DFT results

Calculations on Al2CS in R-3m (+1% uniaxial strain along [1-100]) with SevenNet-l3i5 (machine-learned potential) yield a V/N of 12.7 A^3/atom. Calculations on tetragonal FeCoNiPt in P4/mmm, tetragonal with EAM (force field) yield a V/N of 11.9 A^3/atom. With SevenNet-l3i5 (machine-learned potential), we obtain for cubic Nb4AlTe8 in F-43m, cubic a V/N of 27.6 A^3/atom. With GGA-PBE, we obtain for tetragonal TiV4Si3 in I4/mcm, tetragonal (+2.4% (001) biaxial strain) a V/N of 13.9 A^3/atom. Calculations on CdZnSe2 in P3m1 with GGA-PBEsol yield a V/N of 25.2 A^3/atom. With PBE+D3(BJ), we obtain for 4H-SnS2 in P63mc a V/N of 22.6 A^3/atom. With PET-OMAD-S (machine-learned potential), we obtain for In6P3As2Sb in P-4m2 a V/N of 27.7 A^3/atom. Calculations on orthorhombic Co3NiSi8 in Cmmm, orthorhombic (+1.6% (001) biaxial strain) with PET-MAD-S 1.6 (machine-learned potential) yield a V/N of 12.8 A^3/atom. Calculations on tetragonal MgSr2TeO6 in P4/mmm, tetragonal with GGA-PBEsol yield a V/N of 12.9 A^3/atom. With GGA-PBE, we obtain for TiCo6Ge3Si3 in P3m1 (-2% biaxial strain in the (0001) plane) a V/N of 12.0 A^3/atom. As measured, TiO2 (P42/mnm) has a volume of 10.38 Å³/atom (diffraction). Calculations on hexagonal TiO2 in P6222, hexagonal with PET-OMat-S (machine-learned potential) yield a V/N of 20.2 A^3/atom. In experiments on NiSi (Pnma), the volume is 12.15 Å³/atom (diffraction). Calculations on MnP-type NiSi in Pnma, orthorhombic with LDA yield a V/N of 11.5 A^3/atom. Calculations on rhombohedral ordered CoGe0.25Si0.75 in R3, rhombohedral (uniaxially strained by -1% along [11-20]) with SevenNet-0 (machine-learned potential) yield a V/N of 11.2 A^3/atom. When MgAu (Pm-3m) is measured, the volume is 17.48 Å³/atom (diffraction). Calculations on B2 MgAu in Pm-3m with PET-OMat-S (machine-learned potential) yield a V/N of 18.0 A^3/atom. With vdW-DF2, we obtain for rhombohedral Ti2CN in R-3m, rhombohedral a V/N of 10.5 A^3/atom. When ZnS (10-layer polytype, P63mc) is measured, the volume is 19.76 Å³/atom (diffraction). With GGA-PBE, we obtain for 6H-ZnS a V/N of 20.2 A^3/atom.